Computed values

With PBEsol, we obtain for Ti4IrCu (space group P4/mmm, #123) an incompressibility of 161 GPa.
Calculations on Ag6InAl (space group R-3, #148) with MACE-MPA-0 (machine-learned potential) yield an incompressibility of 70 GPa.
With PBEsol, we obtain for YSc3Rh4Te4 (space group P-43m, #215) an incompressibility of 120 GPa.
With PET-OMat-S+D3(BJ) (machine-learned potential), we obtain for ZrBr2I2 (space group C2/c) an incompressibility of 11 GPa.
With r2SCAN, we obtain for AgCuAlInTe4 (space group I-4, #82) an incompressibility of 49 GPa.
Calculations on SiGe4C3 (space group I-42m, #121) with PET-OMAD-S+D3(BJ) (machine-learned potential) yield an incompressibility of 145 GPa.
With PET-OMat-S (machine-learned potential), we obtain for Hf6FeAs2 (space group P-62m, #189) an incompressibility of 132 GPa.
With PBEsol, we obtain for FePt2Mn (space group Cmmm) an incompressibility of 190 GPa.
Calculations on alpha-PbO2-type germanium dioxide (space group Pbcn, #60) with PBEsol yield an incompressibility of 240 GPa. Measurements on GeO2 (Pbcn) find a bulk modulus of 256 GPa (powder, diamond-anvil X-ray diffraction).
With PET-OMat-S (machine-learned potential), we obtain for Sr4Te3 (space group R-3m) an incompressibility of 23 GPa.
Calculations on Y3ZnGa3Ge2 (space group P-62m, #189) with PBEsol yield an incompressibility of 83 GPa.
With PBEsol, we obtain for Hf3P (space group Cmcm, #63) an incompressibility of 143 GPa.
Calculations on V3WIr4 (space group Imm2) with PET-OMat-S (machine-learned potential) yield an incompressibility of 275 GPa.
With MACE-MPA-0 (machine-learned potential), we obtain for Na2Li4W3O12 (space group P-1, #2) an incompressibility of 36 GPa.
With PBEsol, we obtain for La2Pt3HfGe4 (space group P-4m2, #115) an incompressibility of 130 GPa.
With r2SCAN, we obtain for CdGa2GeN4 (space group I-42m, #121) an incompressibility of 180 GPa.
With PBEsol, we obtain for CuGa3P2Se2 (space group P-4m2, #115) an incompressibility of 78 GPa.
With EAM (force field), we obtain for NiAu5 (space group C2/m, #12) (remark: doubtful: it relaxed to a cell whose proportions differ from the given one's by over 8%) an incompressibility of 165 GPa.
Calculations on CoRh2Se2S2 (space group Imma, #74) with SevenNet-0 (machine-learned potential) yield an incompressibility of 94 GPa.
Calculations on Ca6SeTe2S3 (space group C2, #5) with PBEsol yield an incompressibility of 51 GPa.
With PBEsol, we obtain for Nb7Ir6 (space group R-3m, #166) an incompressibility of 270 GPa.
With HSE06, we obtain for Nb2C (space group Pnma) an incompressibility of 252 GPa.
With HSE06, we obtain for Nb8CN4 (space group P4/mmm, #123) an incompressibility of 284 GPa.
With PBEsol, we obtain for TlTaF6 (space group Fm-3m) an incompressibility of 15 GPa.
Calculations on YSc2Te4 (space group C2/m, #12) with PBEsol yield an incompressibility of 46 GPa.
With HSE06, we obtain for Ru2CoAl3 (space group I4/mmm) an incompressibility of 215 GPa.
With MACE-MPA-0 (machine-learned potential), we obtain for Rb3K2LiBi2 (space group R-3m, #166) an incompressibility of 12 GPa.
With HSE06, we obtain for MgHfBi (space group I4/mmm) an incompressibility of 66 GPa.
With PBEsol, we obtain for MgY2Au (space group P4/mmm, #123) an incompressibility of 60 GPa.
With MEAM (force field), we obtain for Mn5Ni (space group P-62m, #189) an incompressibility of 141 GPa.
Calculations on Sc4TaP4N (space group Immm, #71) with MACE-MPA-0 (machine-learned potential) yield an incompressibility of 128 GPa.
Calculations on Y2FeAl5Ga (space group I4mm, #107) with r2SCAN (remark: doubtful) yield an incompressibility of 86 GPa.